| Crystal | Space group | Case | expt. | Method | Remark | CBM depth below vacuum [eV] |
|---|---|---|---|---|---|---|
| epsilon-InSe | P-6m2 | sheet, 1 layer | InSe (layered, R3m): electron affinity = 4.45 eV (few layers) | optB88-vdW | - | 4.66 |
| SrTe(10-10) surface | P63/mmc | d_slab = 11.9 Å | SrTe (Fm-3m): electron affinity = 2.4 eV (temperature dependence of conductivity and thermionic emission) | HISS+SOC | - | 2.98 |
| NiBaO3(11-20) surface | P63mc | d_slab = 11.2 Å | - | HSE12 | - | 3.61 |
| ordered In0.2Al0.8P(100) surface | I-4 | d_slab = 17.5 Å | - | r²SCAN+D3(BJ)-ATM | - | 4.22 |
| HfCuTlS3(110) surface | Cmcm | d_slab = 7.1 Å | - | r2SCAN | - | 3.57 |
| ordered ZrS0.5Se1.5 | Pmn21 | two-dimensional crystal, 2 monolayers | - | r²SCAN+rVV10 | doubtful | 5.21 |
| Sn2MgO3 | Pmmn | two-dimensional crystal, 2 monolayers | - | rev-vdW-DF2 | - | 3.01 |
| RuCs2Cl6(110) surface | Fm-3m | d_slab = 3.6 Å | - | HISS | - | 4.70 |
| CdSiSb2(110) surface | I-42d | d_slab = 6.7 Å | - | r2SCAN | - | 4.71 |
| Al2Si2O7(010) surface | C2/m | d_slab = 8.1 Å | - | vdW-DF3-opt2 | - | 3.30 |
| NiK2O2 | - | (110)-oriented slab, approximately 11 Å thick | - | r2SCAN | - | 2.61 |
| NiRuTi2Sb2(110) surface | I-42d | d_slab = 6.3 Å | - | r2SCAN | - | 4.14 |
| CdLiI3 | C2/m | two-dimensional crystal, 1 monolayer | - | rev-vdW-DF2 | - | 3.77 |
| AlGaIn3Sb5(100) surface | Imm2 | d_slab = 6.8 Å | - | vdW-DF3-opt1 | - | 4.64 |
| NbYO4(010) surface | P2/c | d_slab = 10.8 Å | - | BLYP | - | 3.45 |
| Bi2BaO4 | C2/m | two-dimensional crystal, 1 monolayer | - | HSE06+D3(BJ) | - | 1.06 |